{"compound": "N8OV9", "space_group": "P-6m2", "method": "r2SCAN", "calculated band gap [eV]": 0.00}
{"compound": "perovskite lanthanum tungsten nitride", "method": "HSE06", "calculated band gap [eV]": 2.03, "experiment": "band gap = 1.2 eV (powder)"}
{"compound": "La4Nb4O15Ti", "space_group": "R-3c", "method": "r2SCAN", "calculated band gap [eV]": 0.00}
{"compound": "Be3N10Si5Zn2", "space_group": "I2_12_12_1", "method": "r2SCAN", "calculated band gap [eV]": 3.53}
{"compound": "nickel metavanadate", "space_group": "R3", "method": "r²SCAN+U", "calculated band gap [eV]": 2.22}
{"compound": "sulphur tetrafluoride", "space_group": "Fdd2", "method": "HSE06+D3", "calculated band gap [eV]": 6.73}
{"compound": "BaNbO6RbTi", "space_group": "P4mm", "method": "HSE06", "calculated band gap [eV]": 2.13}
{"compound": "LiGe3Te4", "space_group": "Pm-3m", "method": "r²SCAN+rVV10", "calculated band gap [eV]": 0.00}
{"compound": "GeTe2Tl", "space_group": "P2_1/c", "method": "r²SCAN+rVV10", "calculated band gap [eV]": 0.62}
{"compound": "Be4Pd2SSe5", "space_group": "P-4m2", "method": "r2SCAN", "calculated band gap [eV]": 0.66}
{"compound": "KPtRb", "space_group": "Pnma", "method": "r²SCAN+rVV10", "calculated band gap [eV]": 1.64}
{"compound": "CuRb3S4Ti", "space_group": "C222_1", "method": "HSE06", "calculated band gap [eV]": 3.03}
{"compound": "zirconium molybdate", "space_group": "C2/c", "method": "HSE06", "calculated band gap [eV]": 4.01}
{"compound": "Mg6NbO8", "space_group": "Cmmm", "method": "HSE06", "calculated band gap [eV]": 1.69}
{"compound": "HgZnBr4", "space_group": "R-3m", "method": "HSE06", "calculated band gap [eV]": 3.10}
{"compound": "Cd4Sb3As", "space_group": "P21", "method": "HSE06", "calculated band gap [eV]": 0.45}